formula  space group  case  theory  remark  computed band gap [eV]  expt.
Cd3MgS2Te2  P3m1, no. 156  at a pressure of 6 GPa  HSE06 hybrid DFT  -  1.05  -
CdHgZn2S4  P-42m, no. 111  -  GW (G0W0 from PBEsol)  -  1.73  -
MgGeAs2O8  C2/m, no. 12  -  HSE06 hybrid DFT  -  4.07  -
CsKPH  P3m1, no. 156  -  DFT-LDA  -  0.69  -
Y2NS  P63/mmc, no. 194  with the lattice vectors of Sc2NS  r2SCAN meta-GGA  -  0.00  -
Ti2Ru2NiCuAl2  P-4m2, no. 115  -  LAK  -  0.00  -
MnO  Cmc21, no. 36  -1% equibiaxial strain in (001)  r2SCAN meta-GGA  -  0.63  unstrained MnO (manganosite, Fm-3m): band gap 3.6 eV
BeZnSe2  I-42d, no. 122  -  DSH  -  4.07  -
wolframite-type MgWO4  -  -1% equibiaxial strain in (001)  HSE06 hybrid DFT  -  4.97  MgWO4 (P2/c): optical gap 4.17 eV (at an unstated temperature, by ultraviolet–visible spectroscopy, on a sample made by solid-state reaction)
V3Mn2Pd  P4/mmm, no. 123  -  PBEsol+DMFT  -  0.00  -
CaV2O6  C2/m, no. 12  [001] axis strained uniaxially by -1%  DFT (PBEsol)  -  2.77  -
Li2NaInCl6  R3, no. 146  -1.6% equibiaxial strain in (10-10)  r2SCAN+D3(BJ)  -  4.40  -
AuCd-type NbPt  -  -  HSE06 hybrid DFT  -  0.00  NbPt (phase not stated): band gap 0 eV (a metal, no gap)
Rb3TeF  Pm-3m, no. 221  +3% equibiaxial strain in (001)  DD-r2SCANH+SOC  -  3.70  -
ordered MgSe0.125Te0.875  P3m1, no. 156  -  HSE06 hybrid DFT  -  2.93  -
MgWSe4  C2/c, no. 15  -  HSE06 hybrid DFT  -  0.59  -
Mg2GaBiO6  R3, no. 146  -  QSGW  -  3.89  -
Mg2ZnO3  Immm, no. 71  [001] axis strained uniaxially by +1.6%  DFT-LDA  -  2.80  -
Rb2CdF4  I4/mmm  -  HSEsol  -  5.76  -
HfSnS2Se2  P-1, no. 2  -  HSE12  doubtful  0.55  -
TiNiB  Cmcm, no. 63  -  r2SCAN+rVV10  -  0.00  -
CdI2-type SiS2  P-3m1, no. 164  at a pressure of 1.5 GPa  DFT-LDA  -  1.04  -
KLaS2  R-3m, no. 166  [1-100] axis strained uniaxially by +3%  r2SCAN meta-GGA  -  3.00  KLaS2 (R-3m): band gap 3.82 eV (doped, band edge in photoluminescence excitation)
Sc2Rh4CuPtB2  I4/mmm, no. 139  -  mBEEF  -  0.00  -
BaPtZn3  I4mm, no. 107  -  r2SCAN-L  -  0.00  -
Zr4TiCu  P4/mmm, no. 123  -  WC  -  0.00  -
stannite-type Cu2ZnSnS4  -  [100] axis strained uniaxially by +1.5%  r2SCAN+D3(BJ)-ATM  -  0.33  -
HfGeO4  C2221  -  vdW-DF-cx  -  4.88  -
In3AlP2Sb2  Pmm2, no. 25  -  SCAN0  -  1.56  -
WTiSiC3  P3m1, no. 156  -  PBEsol+DMFT  -  0.00  -
NbS2  P63/mmc, no. 194  with the lattice vectors of NbSe2  r2SCAN+rVV10  -  0.00  unstrained NbS2 (phase not stated): band gap 0 eV (a metal, no gap)
LaC  I-43m  -  DFT (PBEsol)  -  0.00  -